AFQMC on the volume (with the RPA's size correction) predicts that triclinic In2O(PO4) in P-1 has a bulk modulus K calculated with AFQMC of 94.7 GPa, a volume from auxiliary-field quantum Monte Carlo of 12.35 Å^3/atom and a relative AFQMC correction to the equilibrium volume of -1.5 %. When In2O(PO4) (P-1) is measured, the volume is 12.28 Å³/atom (diffraction).
r2SCAN gives tetragonal scandium manganese germanide (Sc7Mn6Ge8) in I4/mmm an average volume per atom of 17 Å^3/atom.